{"compound": "K2Mo2O7", "space_group": "P-1", "method": "r2SCAN meta-GGA", "theoretical band gap [eV]": 3.8}
{"compound": "LiOsAl2", "space_group": "Fm-3m", "method": "r2SCAN meta-GGA", "ΔHf [eV atom⁻¹]": -0.4}
{"compound": "cobalt monoarsenide", "space_group": "Pnma", "method": "a learned potential, Reuss's bound at 300 K, on a structure that the potential relaxed and DFT didn't", "MLFF Reuss bound on the bulk modulus at T = 300 K [GPa]": 147.2, "experiment": "bulk modulus 123 GPa (MnP-type orthorhombic, high-pressure diffraction)"}
{"compound": "Cs3BO3", "space_group": "Pbam", "method": "HSE06 hybrid DFT", "theoretical lowest direct bandgap [eV]": 4.03}